According to optB86b-vdW, a zinc-on-aluminum substitution (site 2 of 2) in orthorhombic ordered Ga0.4Al0.6N in No. 44 (1/15 substitution) has a calculated widest gap near the Fermi level of 2.863 eV and a calculated gap between filled and empty levels of 0.000 eV. In experiments on Ga0.4Al0.6N (alloy, P63mc), the band gap is 5.0 eV (film, 10 K, band-edge photoluminescence peak).
At the DFT (PBEsol) level, Sc substituting for Sn in stannite Cu2CdSnSe4 in I-42m (1 in 4) shows a substitution energy of -2.24 eV.
According to DFT (PBEsol), a cubic LiScPdSn(110) slab in No. 216 (9.1 Å slab) has a calculated band gap of 0.00 eV.
According to LAK, a lead-on-bismuth substitution (site 2 of 2) in tetragonal Bi2O2ClBr in No. 99 (1/8 substitution) has a net spin moment of the cell of 1 μB and a largest spin moment on one atom of 0.209 μB.